formula, space group, functional, remark, volume [Å³/atom], measured
Y4Ti3NiO12, P-1, DFT (PBE), not the ground state, 12, -
Nb₂LiNaO₆, "R3, No. 146", DFT (PBEsol), -, 11, -
2H-SiC, P63mc, SevenNet-l3i5 (machine-learned potential), -, 11, volume 10.34 Å³/atom (diffraction)
TiMgB₄, "P6/mmm, No. 191", DFT-LDA, -, 9, -